Simulation summary

We ran GGA-PBE on W4MnSi in P4/mcc and found that its net spin moment is 0.1 μB per atom.
We ran GGA-PBE on TaNbSiGe in Pmm2 and found that its electronic density of states near the Fermi level (within about 0.2 eV) is 0.373 states/eV per atom.
When NbMoS3 in P2_1/m (+0.75% shear deformation between [001] and [010]) is calculated with PET-OMAD-S (machine-learned potential), the strain energy is 0.121 meV/atom and the shear stress component is 0.343 GPa.
We ran r²SCAN on CuCrS2 (copper chromium disulfide) in P-3m1 and found that its max. atomic spin moment ms is 2.798 μB. Experiment gives CuCrS2 (R3m) an ordered moment of 2.37 μB (for Cr, by neutron diffraction).
When Ir3Cu3Al2 in R-3m is calculated with GGA-PBE, the unit cell dimension a is 4.324 angstrom, the c-axis lattice parameter is 20.52 angstrom, the mass density is 12.31 g/cm³ and the average distance from each atom to its closest neighbor is 2.539 angstrom.
When SrBa2F6 in P-3m1 (+1.12% shear strain between [0001] and [11-20]) is calculated with MACE-MPA-0 (machine-learned potential), the strain energy is 0.198 meV/atom and the shear stress component is 0.289 GPa.
We ran GGA-PBEsol on MgCd3Zn3Se7 in R3m (+3% biaxial strain in the (0001) plane) and found that its CBM effective mass is 0.08 m_e.
We ran GGA-PBEsol on wurtzite SiGe (ε_biax = +2% in the (0001) plane) and found that its strain perpendicular to the (0001) plane is -0.544 %.